{"formula": "Ni6InPdSn3Sb", "sg": "Pmm2", "xc": "HSE06 hybrid DFT", "atomic volume [A^3/atom]": 16.4}
{"formula": "HfZr5Fe8In2", "sg": "C2/m", "xc": "r2SCAN meta-GGA", "atomic volume [A^3/atom]": 15.3}
{"formula": "TaCu2Co3Al3", "sg": "Amm2", "xc": "r2SCAN meta-GGA", "atomic volume [A^3/atom]": 12.8}
{"formula": "CsBr3", "sg": "R-3m", "xc": "HSE06 hybrid DFT", "atomic volume [A^3/atom]": 40.2}
{"formula": "Ni2AgSn4", "sg": "C2/m", "xc": "GGA-PBEsol", "atomic volume [A^3/atom]": 19.5}
{"formula": "Pu4As3P", "sg": "Pm-3m", "xc": "GGA-PBEsol", "atomic volume [A^3/atom]": 23.4}
{"formula": "BaMgPb", "sg": "P4/nmm", "xc": "DFT-LDA", "atomic volume [A^3/atom]": 32.1}
{"formula": "Co5Cu2", "sg": "Immm", "xc": "SevenNet-0 (machine-learned potential)", "atomic volume [A^3/atom]": 11.1}
{"formula": "RbKLu2P2O", "sg": "I4mm", "xc": "MACE-MPA-0 (machine-learned potential)", "atomic volume [A^3/atom]": 24.4}
{"formula": "Pd8AuIn2", "sg": "Immm", "xc": "r2SCAN+SOC", "atomic volume [A^3/atom]": 16.6}
{"formula": "Sr3CaZr4O12", "sg": "P-42m", "xc": "HSE06 hybrid DFT", "atomic volume [A^3/atom]": 13.7}
{"formula": "A15 Cr3Ru", "xc": "GGA-PBEsol", "atomic volume [A^3/atom]": 12.0}
{"formula": "Mg2Cd2HgSeTe4", "sg": "C2", "xc": "PBEsol+D3", "atomic volume [A^3/atom]": 31.8}
{"formula": "Ba2SrCaP2O", "sg": "Immm", "xc": "HSE06 hybrid DFT", "atomic volume [A^3/atom]": 27.1}
{"formula": "TeSeO4", "sg": "Ima2", "experiment": "TeSeO4 (P1): volume 15.14 Å³/atom (diffraction)", "xc": "GGA-PBEsol", "atomic volume [A^3/atom]": 15.3}
{"formula": "CoPt4Ni", "sg": "P4/mmm", "xc": "PET-OMat-S (machine-learned potential)", "atomic volume [A^3/atom]": 14.1}
{"formula": "In2AlGa2P4As", "sg": "Cm", "xc": "GGA-PBEsol", "atomic volume [A^3/atom]": 22.6}
{"formula": "V4ZnGeC2", "sg": "P-6m2", "xc": "r2SCAN+rVV10", "atomic volume [A^3/atom]": 11.7}
{"formula": "Nb4CoAs", "sg": "P4/mcc", "xc": "r2SCAN meta-GGA", "atomic volume [A^3/atom]": 16.3}
{"formula": "Pt2Ni3GeSi3", "sg": "Amm2", "xc": "GGA-PBEsol", "atomic volume [A^3/atom]": 12.9}
{"formula": "AlInBi4Se8", "sg": "P2/m", "xc": "MACE-MPA-0 (machine-learned potential)", "atomic volume [A^3/atom]": 28.1}
{"formula": "Pb2TiRuO6", "sg": "Pm", "xc": "rVV10", "atomic volume [A^3/atom]": 14.3}
{"formula": "ZnHgAs4", "sg": "F222", "xc": "r2SCAN meta-GGA", "atomic volume [A^3/atom]": 23.7}
{"formula": "Ag2AuCu5", "sg": "Cmmm", "xc": "r2SCAN meta-GGA", "atomic volume [A^3/atom]": 13.8}